Computed values

Within r²SCAN+U, MoAl₂ScO₆ (P3̄m1, trigonal) is found to have a density of 4.62 g/cm³ and an energy above competing phases of 20 meV/atom. Within DFT-HSE06, MgGeTeO6 (P42nm) is found to have a formation energy of -1.6 eV per atom. ordered Cs₂Hg₀.₅Cd₀.₅Sn (P4₂/m, tetragonal) was studied in r²SCAN+rVV10, where its shear modulus equals 4 GPa and its Young's modulus equals 12 GPa. CuLiS (R3̄m, rhombohedral) was studied in r²SCAN+D4, where its volume equals 14 Å³ per atom. Within Boltzmann equation in r²SCAN+U, Ca₂AgNi₂V₂O₁₂As (Ibca, orthorhombic) is found to have a share of the lattice thermal conductivity that is tunnelling between modes in r2SCAN+U at 300 K of 30 % and a mean width of the phonons, as a share of their frequency, in r2SCAN+U at 300 K of 2.3 %. scheelite-type MoSrO₄ (I4₁/a, tetragonal) was studied in DFT-HSE06, where its calculated least direct gap equals 5.41 eV, its calculated band gap with spin-orbit coupling equals 5.41 eV, its density equals 4.65 g/cm³ and its energy above competing phases equals -267 meV/atom. When it is measured, the density is 4.662 g/cm³ (298 K). Within DFT-PBEsol, AlTb₂ (I4/mcm, tetragonal) is found to have a bulk modulus of 55 GPa. Within DFT-HSE06, Au₃PS₄ (I4̄2m, tetragonal) is found to have a calculated band gap of 0.7 eV. Within DFT-HSE06, ordered LiTa₀.₂₅Nb₀.₇₅O₃ (R3, rhombohedral) is found to have a volume of 11 Å³ per atom. Within DFT-r2SCAN, Rb₂Mo₃O₁₂Te (R3, rhombohedral) is found to have a bulk modulus of 36 GPa. Within DFT-HSE06, Zn₃As₂ (I4₁/acd, tetragonal) is found to have a calculated band gap of 1.0 eV. Measurements on Zn3As2 (I41/acd) find a band gap of 1.0 eV. Li2VO2F (P-3m1) (temperature: 300) was studied in Boltzmann equation in r²SCAN+U, where its mean width of the phonons, as a share of their frequency, in r2SCAN+U at 300 K equals 3.7 % and its share of the lattice thermal conductivity that is tunnelling between modes at 300 K by the Boltzmann equation in r2SCAN+U equals 6.67 %.